First-principles data

vdW-DF predicts that MgCdGe2P4 [I-4] has a theoretical band gap of 1.50 eV.
PBE+D3(BJ) predicts that tungsten molybdenum vanadium selenide (WMo2VSe8) [Pm] has a theoretical band gap of 0.00 eV.
HSE06@PBE gives barium zirconium tin oxide (Ba2ZrSnO6) [Fm-3m] (-1% (001) biaxial strain) a theoretical band gap of 5.68 eV. Experimentally, unstrained BaZr0.5Sn0.5O3 (alloy, Pm-3m) has a band gap of 4.2 eV (UV-vis diffuse reflectance at room temperature).
LAK gives NbMoCo6 intermetallic [P-6m2] (remark: doubtful) a theoretical band gap of 0.00 eV.